When ordered Nb0.25Ta0.75Si (space group Pmmm) (under 10 GPa) is calculated with PBEsol, the density of states within about 0.2 eV of the Fermi level is 0.398 states/eV per atom.
When Fe2PtPd (space group P4/mmm) ((100) biaxial strain, ε = -1%) is calculated with r²SCAN, the density of states within about 0.2 eV of the Fermi level is 0.567 states/eV per atom, the mean Fermi velocity is 4.690 10⁵ m/s, the spin polarisation near the Fermi level is -55.92 % and the largest spin moment on one atom is 3.179 μB.
When LiLaPbP2 (space group Pmmm) is calculated with revTPSS, the density of states within about 0.2 eV of the Fermi level is 0.281 states/eV per atom.
We ran LDA on MnIn2TiO6 (space group P-6m2) (under uniaxial strain of -3% in the [11-20] direction, other dimensions fixed) (remark: doubtful: the average over energy may be far from the value at the Fermi level itself, and can even change the other way) and found that its density of states within about 0.2 eV of the Fermi level is 0.341 states/eV per atom and its spin polarisation near the Fermi level is -21.72 %.
We ran r²SCAN on LaCu2Si2 (space group I4/mmm) and found that its density of states within about 0.2 eV of the Fermi level is 0.271 states/eV per atom.
We ran PBE on Ti3AlB (space group Pm-3m) and found that its density of states within about 0.2 eV of the Fermi level is 0.615 states/eV per atom.
When Hf3CN2 (space group P-3m1) (+1.6% biaxial strain in the (0001) plane) is calculated with PBE, the density of states within about 0.2 eV of the Fermi level is 0.278 states/eV per atom, the energy relative to the unstrained cell is 9.666 meV/atom and the mean in-plane stress, positive in tension is 7.994 GPa.
When L10 NiCo is calculated with WC, the density of states within about 0.2 eV of the Fermi level is 1.080 states/eV per atom, the mean Fermi velocity is 3.423 10⁵ m/s, the spin polarisation near the Fermi level is -73.76 % and the largest spin moment on one atom is 1.770 μB. When NiCo (Fm-3m) is measured, the ordered moment is 1.8 μB (for Co, neutron diffraction).
We ran MS2 on RhAgCuAl (space group F-43m) and found that its density of states within about 0.2 eV of the Fermi level is 0.442 states/eV per atom and its mean Fermi velocity is 6.851 10⁵ m/s.
We ran PBE on V2NP (space group R-3m) and found that its density of states within about 0.2 eV of the Fermi level is 0.707 states/eV per atom and its mean Fermi velocity is 2.538 10⁵ m/s.
When Ag5In4Sn (space group Cm) ((010) biaxial strain, ε = +2%) is calculated with PBEsol, the density of states within about 0.2 eV of the Fermi level is 0.325 states/eV per atom and the mean in-plane stress, positive in tension is 1.734 GPa.
We ran PBE on TiSi (space group Cmmm) ((010) biaxial strain, ε = -0.8%) and found that its density of states within about 0.2 eV of the Fermi level is 0.578 states/eV per atom, its energy relative to the unstrained cell is 1.215 meV/atom and its mean in-plane stress, positive in tension is -1.593 GPa.
When β-RuTa is calculated with AM05, the density of states within about 0.2 eV of the Fermi level is 1.561 states/eV per atom and the mean Fermi velocity is 3.404 10⁵ m/s.
When Sc3GaSi (space group Pm-3m) is calculated with r²SCAN (remark: doubtful), the density of states within about 0.2 eV of the Fermi level is 0.438 states/eV per atom.
We ran PBEsol on ScAgO3 (space group Pm-3m) (remark: doubtful) and found that its density of states within about 0.2 eV of the Fermi level is 0.264 states/eV per atom.
We ran PBEsol on Hf5CN4 (space group I4/mmm) (uniaxially strained by -4.5% along [110]) and found that its density of states within about 0.2 eV of the Fermi level is 0.255 states/eV per atom.
We ran PBEsol on B2 MgAg (space group Pm-3m) (+1.5% biaxial strain parallel to (111), zero out-of-plane strain) and found that its density of states within about 0.2 eV of the Fermi level is 0.291 states/eV per atom, its mean Fermi velocity is 12.80 10⁵ m/s, its energy relative to the unstrained cell is 4.458 meV/atom and its mean in-plane stress, positive in tension is 2.606 GPa.
When LiMo3O4 (space group Cmmm) (under 20 GPa) is calculated with revTPSS, the density of states within about 0.2 eV of the Fermi level is 0.413 states/eV per atom.
When γ′-Ni3Ga is calculated with LDA, the density of states within about 0.2 eV of the Fermi level is 1.018 states/eV per atom, the mean Fermi velocity is 2.259 10⁵ m/s, the spin polarisation near the Fermi level is -26.71 % and the largest spin moment on one atom is 0.216 μB.
We ran PBEsol on ZrTa2B3 (space group P-3m1) (lattice parameters set to ZrTa2C3 values) and found that its density of states within about 0.2 eV of the Fermi level is 0.242 states/eV per atom.
We ran PBE on AuAg3 (space group Cmmm) and found that its density of states within about 0.2 eV of the Fermi level is 0.291 states/eV per atom.
When Mo2Pt3Pd (space group Pmm2) is calculated with LDA (VWN), the density of states within about 0.2 eV of the Fermi level is 0.612 states/eV per atom.
When Sr3Fe2O5 (space group Immm) ((001) biaxial strain, ε = -1%) is calculated with PBEsol, the density of states within about 0.2 eV of the Fermi level is 0.473 states/eV per atom, the spin polarisation near the Fermi level is -67.57 %, the largest spin moment on one atom is 2.105 μB and the mean in-plane stress, positive in tension is -2.541 GPa. Experimentally, Sr3Fe2O5 (Immm) has an ordered moment of 2.76 μB (for Fe, at 1.4 K, by neutron diffraction, on a powder).
We ran PBEsol on L12 LaTl3 and found that its density of states within about 0.2 eV of the Fermi level is 0.534 states/eV per atom, its mean Fermi velocity is 6.340 10⁵ m/s, its shear modulus (Hill average) is 24.52 GPa, its Young's modulus (Hill average) is 63.96 GPa, its elastic constant C11 is 80.18 GPa and its elastic constant C12 is 41.55 GPa.